First-principles data

Formula & Symmetry & System & Functional & Remark & Result & measured \\
\hline
NbPtSi & Pnma & (010) surface, 5.7 Å film & BEEF-vdW & - & electron work function 4.76 eV & - \\
Pb2CdSnSe4 & R-3m & neutral Pb-on-Sn antisite, 32-atom cell, from the pure elements & DFT-PBEsol & - & E$_{form}$ -0.17 eV & - \\
Al2 C1 N1 Ta4(11$\bar{2}$0) slab & P$\bar{3}$m1 & thickness t = 4.5 Å & SevenNet-0 (machine-learned potential) & - & surface energy σ 2.15 J/m^2 & - \\
Ga3 Rh1 Y2 & - & slab model of the (10$\bar{1}$0) surface, thickness ≈ 14 Å, indices referred to the ordered cell, Al substituted for the outermost Ga & DFT-PBEsol & - & density of states within about 0.2 eV of the Fermi energy 0.509 states/eV per atom & - \\
HfNb3CN2 & C2 & Mo substituting for Nb (site 3 of 3), 1 in 15 & DFT-PBEsol & - & ΔE$_{sub}$ 0.94 eV & - \\
B2 NiMn & - & W-for-Mn substitution, x_W = 12.5% & DFT-PBEsol & - & density of states within about 0.4 eV of the Fermi energy 1.060 states/eV per atom; spin polarization near E$_F$ -30.35 %; total spin moment per cell 28.48 μB; maximum site-projected spin moment 3.471 μB & - \\
Pt1 V7 & Im$\bar{3}$m & Cu-for-Pt substitution, 1/4 substitution & DFT (r2SCAN) & - & density of states within about 0.4 eV of the Fermi energy 1.208 states/eV per atom & - \\
KGaH2 & Cmcm & (001) surface, 4.5 Å film & PET-OMat-S (machine-learned potential) & - & surface energy σ 0.37 J/m^2 & - \\
Mo1 Nb1 S4 & - & Al-for-Mo substitution in a sheet, 25% Al-doped, at an in-plane biaxial strain of +4% & optB86b-vdW & - & electron work function 6.19 eV & - \\
Cd3 Mg1 S2 Se2 & Amm2 & P-for-Se substitution, 1/8 substitution & hybrid DFT (HSE06) & - & computed widest band gap in the vicinity of the Fermi level 1.710 eV; computed energy gap between occupied and unoccupied states 0.000 eV & - \\
Al1 In1 P1 Sb1(11$\bar{2}$0) slab & R3m & thickness t = 4.2 Å & r2SCAN+rVV10 & - & E$_{vac}$ − E$_{VBM}$ 5.56 eV & - \\
L12 TiPt$_3$ & Pm$\bar{3}$m & Zr-for-Pt substitution, x_Zr = 16.7% & DFT (LDA) & - & density of states within about 0.4 eV of the Fermi energy 0.704 states/eV per atom & - \\
Ba2 Cu1 P1 Pd6 & R$\bar{3}$m & - & DFT-PBEsol & - & formation energy per atom -0.49 eV atom⁻¹ & - \\
K1 Na2 P1(010) slab & Pmmn & thickness t = 16.0 Å & PBEsol+D3(BJ)-ATM & - & EA 2.13 eV & - \\
V3Cr5 & P4/mmm & (110) surface, 4.0 Å film & PET-OMat-S (machine-learned potential) & - & surface energy σ 2.96 J/m^2 & - \\
CaOBr & C2/m & - & DFT (r2SCAN) & doubtful & orientationally averaged effective hole mass (harmonic average) 2.152 m_0 & - \\
Mo1 Nb5 Ti2 & I4/mmm & - & r2SCAN+SOC & - & density of states within about 0.4 eV of the Fermi energy 1.390 states/eV per atom & - \\
Cd1 Ga2 Hf1 O6(10$\bar{1}$0) slab & P$\bar{3}$m1 & thickness t = 11.9 Å & GAM & - & E$_{vac}$ − E$_{VBM}$ 5.58 eV & - \\
spinel Mg$_2$VO$_4$ & - & Cr-for-Mg substitution, 1/16 substitution & DFT (r2SCAN) & - & cell parameter a 8.327 Å; average bond length at the dopant site (6 nearest neighbors) 2.011 Å; relative variation of the volume per atom -0.006 % & - \\
Al4 Pt2 Ti1 W1 & Pmm2 & neutral vacancy on the Al sublattice (site 2 of 4), cell size N$_{atoms}$ = 32 & DFT-PBEsol & - & density of states within about 0.4 eV of the Fermi energy 0.607 states/eV per atom & - \\
ZrPt6Ag & P4/mmm & - & r2SCAN+SOC & - & density of states within about 0.4 eV of the Fermi energy 0.765 states/eV per atom & - \\
A-type Y$_2$O$_3$ & - & As-for-O substitution (4-fold site), x_As = 11.1% & MS-PBEl & - & total spin moment per cell 1 μB; maximum site-projected spin moment 0.262 μB & - \\
CoAu5 & P4/mmm & - & DFT-PBEsol & - & density of states within about 0.2 eV of the Fermi energy 0.772 states/eV per atom; spin polarization near E$_F$ -56.67 %; maximum site-projected spin moment 1.772 μB & - \\
AgF2 & I4/mcm & (100) surface, 8.3 Å film & HISS+SOC & - & computed band gap E$_g$ 1.07 eV & bulk AgF2 (alpha-AgF2, Pbca): band gap 2.2 eV (ceramic, spectroscopic ellipsometry) \\